Computed values

LiCuIn2F8 in C2/m by PBEsol → formation energy -2.28 eV per atom
Co-Ni-Cu compound CoNi2Cu2 in I4/mmm by PBEsol → formation energy 0.00 eV per atom
Nb3MoCN2 in I4mm by PET-OMat-S (machine-learned potential) → formation energy -0.64 eV per atom
lithium aluminum gallium oxide (Li3Al2GaO6) in C2/m by r²SCAN+D3(BJ)-ATM → formation energy -2.74 eV per atom
ordered Ge1.5Si1.5N4 in R-3m by LDA → formation energy -0.95 eV per atom
cadmium mercury selenide (CdHg5Se6) in Pm by PBE → formation energy -0.28 eV per atom
GaAlNAs in P3m1 by PBEsol → formation energy -0.26 eV per atom
molybdenum tantalum vanadium oxide (MoTa2VO8) in Cm by PBE → formation energy -2.35 eV per atom
ordered In0.5Ga0.5Sb in P3m1 by PBEsol → formation energy -0.08 eV per atom
Cd3GeS4 in R3m by r²SCAN (remark: doubtful: it includes the strain energy of another functional's geometry) → formation energy -0.58 eV per atom
Nb6AlIr in Pm-3 by PBEsol → formation energy -0.34 eV per atom
InSbSeTe2 in R3m, sheet, 1 layer by r²SCAN+D3(BJ) → formation energy -0.27 eV per atom
hafnium tantalum tungsten carbide (Hf3TaWC5) in Imm2 by RPBE (remark: doubtful: it includes the strain energy of another functional's geometry) → formation energy -0.70 eV per atom
demicheleite-(Cl) (BiSCl) in Pnma by LDA (remark: doubtful: it includes the strain energy of another functional's geometry) → formation energy -0.81 eV per atom; vs measured: formation enthalpy = -207.5 kJ/mol (powder, 298 K, decomposition pressure measurements)
CdMg3SeTe3 in Pmm2 by PET-MAD-S 1.6 (machine-learned potential) → formation energy -1.02 eV per atom
BaTeO4 in I41/a by PBE → formation energy -1.75 eV per atom